Computed values

monoclinic Li2CrOF5 (space group Cm, no. 8); revPBE0; calculated band gap: 5.06 eV
cubic LiAgTe (space group F-43m, no. 216); DFT-PBEsol; calculated band gap: 0.68 eV
trigonal ordered Ti0.25Zr0.75S0.25Se1.75 (space group P3m1, no. 156); HSE06+D3(BJ); calculated band gap: 0.39 eV
GaAl2N3 (space group I-4m2), at 1.5 GPa; DFT-HSE06; calculated band gap: 4.49 eV [expt.: GaAl2N3 (alloy, P63mc): band gap 4.87 eV (film, optical transmittance and reflectance)]
Si2CSn (space group Fmm2), +2.4% biaxial strain in the (001) plane; optB88-vdW; calculated band gap: 0.00 eV
tetragonal ordered In0.8Al0.2As (space group I-4m2, no. 119), at the lattice parameters of In4AlP5; DFT-HSE06; calculated band gap: 1.46 eV
Mg3Sb2O8 (space group R-3m); revM11; calculated band gap: 9.10 eV
orthorhombic ordered ZnSe0.75Te0.25 (space group Pmm2, no. 25), applied [100]–[001] shear of +5.4%; DFT-HSE06; calculated band gap: 2.14 eV